ZrSnS2Te2 [P-3m1, #164]; r²SCAN+rVV10; heat of formation -0.93 eV per atom
C50H60N4S2 [P-1], at 2 GPa; HSE06+D3(BJ) (remark: doubtful: the cell isn't fully relaxed); cell volume per atom 8.1 Å³ per atom [observed: C50H60N4S2 (P-1) at ambient pressure: volume = 9.71 Å³/atom (293 K, diffraction)]